{"compound": "cubic RuMoSi", "space_group": "F-43m", "method": "GGA-PBE", "volume [Å³/atom]": 16}
{"compound": "monoclinic ordered Sc0.25Al0.75N", "space_group": "Cc", "method": "r²SCANh", "theoretical band gap [eV]": 4.9}
{"compound": "rocksalt zinc monoxide", "system": "uniaxial [110] strain of +2%", "method": "PBE0@PBE", "theoretical band gap [eV]": 3.3, "experiment": "unstrained ZnO (phase not stated): band gap 3.37 eV (direct, bulk, approximate)"}
{"compound": "L12 Ni3Pt", "system": "at a pressure of 6 GPa", "method": "GGA-PBE", "lattice constant a [Å]": 3.622, "density [g/cm³]": 12.97, "mean distance to the nearest neighbour [Å]": 2.561, "shortest distance from Ni to its first shell of neighbours [Å]": 2.561, "longest distance from Ni to its first shell of neighbours [Å]": 2.561, "change in volume [%]": -2.662, "experiment": "Ni3Pt (cP4, Pm-3m) at ambient pressure: a = 3.67 Å"}
{"compound": "tetragonal RuTiO4", "space_group": "P-421m", "method": "SevenNet-0 (machine-learned potential)", "lowest optical phonon at the zone centre (negative if imaginary) [cm⁻¹]": 102.5}
{"compound": "orthorhombic ZnNa2GeO4", "space_group": "C2221", "method": "GGA-PBE", "remark": "doubtful: it includes the strain energy of another functional's geometry", "energy of formation [eV/atom]": -1.7}
{"compound": "Ta3Al5", "space_group": "Pmmm", "system": "+3.6% shear strain between [010] and [100]", "method": "PET-OMAD-S (machine-learned potential)", "energy relative to the unstrained cell [meV/atom]": 7.328, "shear stress [GPa]": 4.107}
{"compound": "orthorhombic CdAg2SiSe4", "space_group": "Ama2", "method": "GGA-PBE", "volume [Å³/atom]": 27}
{"compound": "rhombohedral cadmium dichloride", "space_group": "R-3m", "system": "same cell size and shape as CdBr2", "method": "rev-vdW-DF2", "shear modulus (Hill average) [GPa]": 4.27, "Young's modulus (Hill average) [GPa]": 10.19, "elastic constant C11 [GPa]": 35.48, "elastic constant C12 [GPa]": 12.73, "elastic constant C13 [GPa]": -0.77}
{"compound": "tetragonal ordered PbZr0.5Hf0.5O3", "space_group": "P4mm", "system": "same cell size and shape as Pb2ZrTiO6", "method": "GGA-PBE", "remark": "without LO-TO splitting", "top optical phonon [cm-1]": 714}
{"compound": "orthorhombic ordered Ge0.375Si0.625", "space_group": "Cmm2", "system": "at a pressure of 4 GPa", "method": "GFN1-xTB (tight binding)", "remark": "without LO-TO splitting", "top optical phonon [cm-1]": 472}
{"compound": "MoZrN2", "space_group": "P-6m2", "method": "GGA-PBEsol", "remark": "doubtful", "mean Fermi velocity [10⁵ m/s]": 2.654}
{"compound": "NiAl", "space_group": "P-3m1", "system": "on the lattice of TiAl", "method": "rev-vdW-DF2", "density of states within about 0.2 eV of the Fermi level [states/eV per atom]": 0.770, "mean Fermi velocity [10⁵ m/s]": 3.774}
{"compound": "orthorhombic ordered Si0.5Ge0.5", "space_group": "Imm2", "method": "PET-OMAD-S (machine-learned potential)", "shear modulus (Hill average) [GPa]": 36.14, "Young's modulus (Hill average) [GPa]": 92.69, "Poisson's ratio (Hill average)": 0.282, "Vickers hardness (empirical estimate) [GPa]": 5.458, "longitudinal speed of sound in a polycrystal [km/s]": 5.654, "transverse speed of sound in a polycrystal [km/s]": 3.115}
{"compound": "zincblende zinc(II) sulfide", "space_group": "F-43m", "method": "DFT-LDA", "volume [Å³/atom]": 19, "experiment": "volume 19.84 Å³/atom (diffraction)"}
{"compound": "orthorhombic Mn2Sr2O5", "space_group": "Pbam", "system": "+0.75% isotropic strain within the (010) plane", "method": "r2SCAN meta-GGA", "remark": "not the ground state", "largest spin moment on one atom [μB]": 3.643, "energy relative to the unstrained cell [meV/atom]": 0.871, "mean in-plane stress, positive in tension [GPa]": 1.727, "experiment": "Mn2Sr2O5 (Pbam): ordered moment 3.44 μB (for Mn, at 20 K, by neutron diffraction, on a powder)"}
{"compound": "monoclinic ordered In0.25Al0.5Ga0.25As0.75Sb0.25", "space_group": "Cm", "system": "Cm site ordering, fraction of unlike pairs = 46%", "method": "PET-MAD-S 1.6 (machine-learned potential)", "energy relative to the Cm order with 54% unlike pairs [meV/atom]": 0.656}
{"compound": "trigonal ordered HgS0.25Se0.5Te0.25", "space_group": "P3m1", "method": "Stillinger-Weber (force field)", "lowest optical phonon at the zone centre (negative if imaginary) [cm⁻¹]": 30.20}
{"compound": "monoclinic Al6Se5S", "space_group": "Cm", "method": "HSE06@PBE", "theoretical smallest direct gap [eV]": 2.241}
{"compound": "L10 FeNi", "space_group": "P4/mmm", "method": "EAM (force field)", "volume [Å³/atom]": 11, "experiment": "volume 11.49 Å³/atom (diffraction)"}
{"compound": "W3Mn3B4", "space_group": "Amm2", "system": "+3% uniaxial strain along [001], other dimensions held", "method": "GGA-PBEsol", "net moment [μB/atom]": 0.5}
{"compound": "hexagonal ReMoS4", "space_group": "P-6m2", "system": "at a pressure of 1 GPa", "method": "PBE+D3(BJ)", "lattice constant a [Å]": 3.128, "lattice constant c [Å]": 11.82, "density [g/cm³]": 6.804, "mean distance to the nearest neighbour [Å]": 2.396, "shortest distance from Mo to its first shell of neighbours [Å]": 2.395, "longest distance from Mo to its first shell of neighbours [Å]": 2.395}
{"compound": "tetragonal ordered Hf0.5Ti0.5O2", "space_group": "P-4m2", "method": "PW91", "remark": "doubtful: it includes the strain energy of another functional's geometry", "energy of formation [eV/atom]": -3.3, "experiment": "HfTiO4 (orthorhombic alpha-PbO2 type, disordered, Pbcn): formation enthalpy -2034 kJ/mol (powder, 298 K, oxide-melt solution calorimetry with tabulated oxide enthalpies)"}
{"compound": "hexagonal hafnium(IV) carbide", "space_group": "P-6m2", "method": "PET-OMat-S (machine-learned potential)", "energy relative to the P63mc structure [meV/atom]": 234.2}